Computed values

1. ZrTiO4 (Pmn21), Nb substituting for Ti, 1 in 4: PBEsol+U (remark: doubtful: the moment doesn't fit the electron count, so bands are partly filled on this k-mesh) net magnetic moment of the simulation cell (spin only) 0.777 Bohr magnetons, maximum spin magnetic moment on a single atom 0.434 Bohr magnetons
2. AlGa₂NP₂ (Cm, no. 8): GGA-PBE volume 17 Å3/atom
3. RuMo(110) (Pm-3m, no. 221), 8.8-Å-thick slab: GGA-PBE (remark: doubtful: the cells may differ in a second way, such as a distortion that only some of them made, so their differences needn't come from the stated change) electronic DOS in a window of about ±0.2 eV centered on the Fermi energy 1.176 states/eV per atom
4. Cd3S2Te (P-3m1), (11-20) surface, 4.0 Å film: rev-vdW-DF2 (remark: doubtful: it includes the strain energy of another functional's geometry) surface formation energy 0.3 J/m^2
5. Ga3Al2P3As2 (Imm2), (100) surface, 7.8 Å film: GGA-PBEsol average nearest-neighbor distance 2.357 angstrom, distance between the top and bottom atomic planes of the slab 6.498 angstrom, minimum interatomic distance 2.321 angstrom
6. Au3AgIn (P3m1), (11-20) surface, 9.2 Å film: PBE+D3(BJ) work function φ 4.6 eV
7. vacancy-ordered double perovskite Rb2SnBr6 (Fm-3m), neutral Br interstitial, 36-atom cell, from the pure elements: PET-OMat-S (machine-learned potential) (remark: doubtful: the cell's symmetry or starting geometry may have kept it from a lower structure) E_f 1.4 eV
8. Ta₂HfC₃ (Immm, no. 71): PBEsol+SOC electronic DOS in a window of about ±0.4 eV centered on the Fermi energy 0.285 states/eV per atom
9. ZrCl4 (P2/c): PBE+D3(BJ) density ρ 2.808 g/cc, average nearest-neighbor distance 2.395 angstrom, unit-cell edge length a 6.323 angstrom, cell length b 7.408 angstrom, length of lattice vector c 6.208 angstrom, cell angle beta (conventional cell) 108.6 deg [expt.: density 2.8 g/cm³ (298 K), a = 6.361, b = 7.407, c = 6.256 Å (X-ray diffraction, on the paper's own axes)]
10. Al₄NiPt₂Co (Amm2, no. 38), Cu replacing Pt (site 2 of 2), +1.5% biaxial strain in the (001) plane (indexed on the ordered cell), 25% Cu doping: GGA-PBEsol unit-cell edge length a 4.331 angstrom, cell length b 5.698 angstrom, length of lattice vector c 8.453 angstrom, average bond length at the dopant site (14 nearest neighbors) 2.735 angstrom, change in average atomic volume -1.164 %
11. CdS, (11-20) thin film, ≈8 Å thick, S → Se substitution at the outermost S sites: GGA-PBE CBM depth below vacuum 3.9 eV
12. hexagonal GdCl₃(0001), 6.1-Å-thick slab: GGA-PBE average nearest-neighbor distance 2.724 angstrom, distance between the top and bottom atomic planes of the slab 4.588 angstrom, minimum interatomic distance 2.665 angstrom
13. SiGe (P6₃/mmc, no. 194): GLLB-SC computed minimum direct band gap 1.071 eV
14. Mg₅S₄Te(100) (I-4m2, no. 119), 6.2-Å-thick slab: GGA-PBEsol average nearest-neighbor distance 2.432 angstrom, distance between the top and bottom atomic planes of the slab 4.944 angstrom, minimum interatomic distance 2.379 angstrom
15. HgCd₂F₆(100) (Immm, no. 71), 3.8-Å-thick slab: GGA-PBEsol surface formation energy 0.4 J/m^2
16. Pb₆SeS₅(010) (C2/m, no. 12), 19.2-Å-thick slab: HSE computed E_gap 0.8 eV
17. Nb₂CrCN₂(010) (Imm2, no. 44), 4.3-Å-thick slab: DFT-LDA net magnetization 0.4 μ_B/atom
18. rutile SnO₂(001), 4.9-Å-thick slab: DFT-LDA (remark: doubtful: it includes the strain energy of another functional's geometry) surface formation energy 2.5 J/m^2
19. Al₂GaP₃(010) (Imm2, no. 44), 17.4-Å-thick slab: DFT-LDA (remark: doubtful: it includes the strain energy of another functional's geometry) surface formation energy 1.2 J/m^2
20. Zn₂TeS (P-4m2, no. 115): rSCAN computed E_gap 1.4 eV [expt.: ZnS0.5Te0.5 (alloy): band gap 2.36 eV]
21. Hf2GeSiO8 (I-4), neutral Hf vacancy (site 2 of 2), 24-atom cell, from the pure elements: PET-OMat-S (machine-learned potential) E_f 16.4 eV
22. HfTi2N3 (I4/mmm), V substituting for Hf, 1 in 5: GGA-PBEsol unit-cell edge length a 3.038 angstrom, length of lattice vector c 12.87 angstrom, average bond length at the dopant site (6 nearest neighbors) 2.119 angstrom, change in average atomic volume -2.193 %
23. Mo₂SSeTe₂ (P3m1, no. 156): PBE+D3(BJ) computed maximum bandgap in the neighbourhood of the Fermi energy 0.203 eV, computed energy gap between occupied and unoccupied states 0.203 eV
24. TiTaSi2 (P-6m2), neutral Ti vacancy, 36-atom cell: r²SCAN mean radial displacement of the defect's first coordination shell (positive outward) -0.072 angstrom, displacement d_max of the most displaced host atom 0.126 angstrom